Calculated properties

AlNaH2 (Cmcm); r2SCAN; ρ_calc 1.39 g cm⁻³; energy relative to competing phases 69 meV/atom; cohesive energy 2.49 eV per atom
I-gold(I) bromide (I4_1/amd); r2SCAN+D4; ΔH_f -0.11 eV per atom [experimental value: AuBr (phase not stated): formation enthalpy -14 kJ/mol, or -0.0726 eV/atom (298 K)]
Na2Te7 (R-3); r2SCAN+rVV10; magnetic moment 0.00 μB/atom
SiBO3Cl (P-3); HSE06; computed E_gap 7.52 eV
(PH2Cl)(PCl3)(POCl3)·H2O (P1); r2SCAN+D4; ρ_calc 1.73 g cm⁻³; energy relative to competing phases 79 meV/atom
Lu2FeO4 (I41/amd); r2SCAN+U; mean atomic volume 13.7 Å^3/atom
Ni3Mo2O8(TeO3) (C2/m); r2SCAN+U; magnetic moment 0.00 μB/atom
Ga3Ir2Mg2Sc (P-6m2); PBE; computed E_gap 0.00 eV
V4Rb2O9 (C2); r2SCAN; ρ_calc 3.62 g cm⁻³; energy relative to competing phases 0 meV/atom; cohesive energy 5.64 eV per atom
BiCdTe2Br (C2/m); r2SCAN+rVV10; magnetic moment 0.00 μB/atom
iron(II) molybdate (P2/c); r2SCAN; mean atomic volume 12.0 Å^3/atom
Mn2Ge (P4/nmm); r2SCAN; maximum local magnetic moment 3.78 μ_B; J_s 0.00 T; absolute spin polarisation at the Fermi level 0.0 %; ferromagnetic stabilization energy relative to the lowest competing magnetic order -29 meV per magnetic atom
bromosilane (Cmc2_1); HSE06; computed min. direct gap 5.95 eV
rhodium(III) oxide (P3m1); r2SCAN; ΔH_f -0.69 eV per atom [experimental value: Rh2O3 (phase not stated): formation enthalpy -383 kJ/mol (298 K)]
Pb2Y (Cmcm); r2SCAN; mean atomic volume 28.5 Å^3/atom [experimental value: volume 27.77 Å³/atom (diffraction)]
TiP2Se3S3 (P-1); HSE06; computed min. direct gap 2.08 eV
MnSO3F2 (Cc); PBEsol+U+V; PBEsol+U+V d-orbital weight at the VBM 38 %; mean U_LR 6.54 eV; mean extended Hubbard parameter V for metal–ligand pairs (linear response) 1.48 eV
CrFeO3 (R-3); r2SCAN+U; shear modulus 103 GPa; elastic modulus (E) 267 GPa
Ti3Cu (P4/mmm); PBE; magnetic moment 0.00 μB/atom
YVO4 (I41/amd); PBEsol, on the structure from r2SCAN+U, of the electrons alone; refractive index n (PBEsol) 2.068; PBEsol-calculated refractive-index anisotropy Δn 0.209 [experimental value: refractive index 2.1 (tetragonal, single crystal, average index), size of the birefringence 0.23 (tetragonal, single crystal, at 589 nm)]
cesium hexafluorozirconate (Fm-3m); PBE; ΔH_f -3.41 eV per atom
triuranium octoxide (Ama2); r2SCAN+U; computed min. direct gap 1.48 eV
NiDy2KO5 (Pnma), double counting: following, kelvin: 600; PBEsol+DMFT at 600 K (remark: 4f levels left out); share of the density of states projected onto magnetic ions at the poorer edge of that gap 40 %
Fe2Na3O6 (C2/m); r2SCAN; mean atomic volume 10.9 Å^3/atom